Computed values

According to r²SCANh, MnGeP2 [I-42d] has a heat of formation of -0.31 eV per atom. At the SCAN level, thenardite-type Cd2SiO4 shows a volume per atom of 12.4 Å³ per atom. According to revPBE, monoclinic WK2O4 [C2/m, monoclinic] has a unit-cell parameter a of 12.795 Å, a b lattice parameter of 6.435 Å, a c-axis lattice parameter of 7.857 Å and a β angle of 116.18 deg. Measurements on it find a = 12.39, b = 6.105, c = 7.56 Å (crystal structure determination, on the paper's own axes). According to AM05, NdB4 [P4/mbm] has a unit-cell parameter a of 7.186 Å and a c-axis lattice parameter of 4.083 Å. When it is measured, a = 7.225, c = 4.103 Å (UB4 type). According to r²SCANh, Fe2BP3O12 [P63/m] has a heat of formation of -2.31 eV per atom. At the vdW-DF3-opt2 level, NaCl-type CeN shows a net magnetization of 0.16 μ_B/atom. According to revPBE, orthorhombic ZnTm2BaO5 [Pnma, orthorhombic] has a high-frequency dielectric constant ε∞ of 4.46. According to HSE06+D3, tetragonal BaO2 has a volume per atom of 16.0 Å³ per atom. Experiment gives it a volume of 16.33 Å³/atom (diffraction). According to RPBE, thio-LISICON Li4GeS4 has a heat of formation of -1.03 eV per atom. At the r²SCAN+D4 level, Heusler Pd2LiGe [Fm-3m, cubic] shows a P-wave velocity of 4.56 km/s, a transverse sound velocity vt of 1.98 km/s and a Debye temp. of 263 K. When it is measured, the Debye temperature is 244 K (from the heat capacity's T³ term, on a polycrystal). According to r²SCAN0, YPtSb [F-43m] (on the r2SCAN structure) has a calculated smallest valence-to-conduction band separation at the same k-point of 1.51 eV. When it is measured, the band gap is 0.16 eV (high-temperature resistivity). According to r2SCAN, triclinic Ag2KSbS3 [P-1, triclinic] has a heat of formation of -0.55 eV per atom.